First-principles data

* Al4 Fe2 Y3 (P1̄, No. 2): r²SCAN mean atomic volume 19.2 Å3/atom
* Fe2 Ni8 Pd1 (C2/m, No. 12): r²SCAN mean atomic volume 11.2 Å3/atom
* I5 Sb1 Tl2 (C2/m, No. 12): r2SCAN+rVV10 mean atomic volume 43.2 Å3/atom
* As6 Ba1 Sr2 (Cmmm, No. 65): r2SCAN+rVV10 mean atomic volume 27.0 Å3/atom
* Ag3 As1 Ca3 Sb2 (P6̄2m, No. 189): r²SCAN mean atomic volume 23.8 Å3/atom
* Au1 Bi4 Te7 (P3̄m1, No. 164): r2SCAN+rVV10 mean atomic volume 32.7 Å3/atom
* Cs2 Se1 (Fdd2, No. 43): r2SCAN+rVV10 mean atomic volume 46.0 Å3/atom
* As1 Fe1 Ge1 O1 (Pmc2₁, No. 26): r²SCAN mean atomic volume 17.9 Å3/atom
* Mo3 Na2 O12 Zr1 (C2/c, No. 15): r²SCAN mean atomic volume 12.5 Å3/atom; vs measured: volume 12.60 Å³/atom (diffraction)
* Tl3PS4 (Pnma): r2SCAN+rVV10 mean atomic volume 26.5 Å3/atom; vs measured: volume 26.53 Å³/atom (diffraction)
* Cu3 S2 (R32, No. 155): r²SCAN mean atomic volume 15.1 Å3/atom
* Au1 O6 Pm3 (P1̄, No. 2): r²SCAN mean atomic volume 14.7 Å3/atom
* H2 Ta1 (Fm3̄m, No. 225): r²SCAN mean atomic volume 7.7 Å3/atom
* Ce4 Ge6 Mg7 (C2/m, No. 12): r²SCAN mean atomic volume 23.3 Å3/atom
* La3Pd7P4 (C2/m): r²SCAN mean atomic volume 18.6 Å3/atom
* La6PtAs2Se3 (C2/m): r2SCAN+rVV10 mean atomic volume 28.6 Å3/atom